Formula, Symmetry, System, measured, Functional, Volume [Å³/atom]
Sc4AsSe3, I4/mmm, -, -, HSE12s+SOC, 20
Re3Pt12Cu, P4/mmm, -, -, SevenNet-0 (machine-learned potential), 15
RbAlSe2O8, P-3m1, at 4 GPa, -, SevenNet-l3i5 (machine-learned potential), 15
Si2CN4, Aea2, -, -, HSE06, 13
NbWMo2Si2Ge6, Imm2, -, -, PBEsol, 15
Cs2Rh2NiS4, Cmme, -, -, HSE06, 26
FeRu3Al12, Amm2, -0.75% biaxial strain in the (001) plane, -, SG4, 16
Ni2AuAl, F-43m, -, -, MACE-MPA-0 (machine-learned potential), 13
fluorite-type iron disilicide, -, -, FeSi2 (P4/mmm): volume 12.88 Å³/atom (diffraction), rSCAN, 13
MgCdHg2Te4, I-4m2, -, -, MACE-MPA-0 (machine-learned potential), 30
Fe5Al3, Cmmm, +1.5% uniaxial strain along [001], -, LDA, 11
Ta3Ti2W3, Immm, +0.8% uniaxial strain along [001], -, PBEsol, 17
Pd4Tl3, R-3, -, -, r2SCAN, 19
IrGa, R-3m, -, IrGa (Pm-3m): volume 13.55 Å³/atom (diffraction), PET-MAD-S 1.6 (machine-learned potential), 14
Cd3Zn4S3Se4, R3m, -, -, PBEsol, 19
A15 Mo3Ge, Pm-3n, at 6 GPa, -, PBEsol, 14